Formula & Symmetry & System & Theory & Average volume per atom [Å3/atom] & experimental value \\
\hline
cubic inverse perovskite OSiSr3 & - & - & PBEsol & 24.9 & OSiSr3 (Pnma): volume 25.54 Å³/atom (diffraction) \\
Ba2RhSe6Zn & No. 225 & - & r²SCAN & 25.7 & - \\
Cl6InPbSc & No. 149 & uniaxial strain ∥ [0001]: +1% & OFR2 & 30.3 & - \\
Cu2SnBi & P-3m1 & P-3m1 order with 25% unlike pairs & PBEsol & 19.6 & - \\
LiRu3Y2 & No. 166 & - & PBEsol & 17.1 & - \\
Ge2RuV5 & No. 115 & - & MACE-MPA-0 (machine-learned potential) & 13.3 & - \\
CV3 & No. 62 & - & PBEsol & 10.7 & - \\
C5H13N3O3 & No. 2 & +2% (001) biaxial strain & PET-OMat-S+D3(BJ) (machine-learned potential) & 9.2 & unstrained C5H13N3O3 (P-1): volume 9.02 Å³/atom (120 K, diffraction) \\
C16H4Cl4N4 & P-1 & at 1.5 GPa & HSE06+D3 & 11.8 & C16H4Cl4N4 (P-1) at ambient pressure: volume 12.89 Å³/atom (296 K, diffraction) \\
CrFe2Ru & I4/mmm & - & MACE-MPA-0 (machine-learned potential) & 11.9 & - \\
Hf2PtSe3Te3 & Cm & -0.8% uniaxial strain along [100] & r²SCAN+D3(BJ) & 26.6 & - \\
chalcopyrite CuGaSe2 & - & - & r²SCAN & 21.8 & volume 21.76 Å³/atom (293 K, diffraction) \\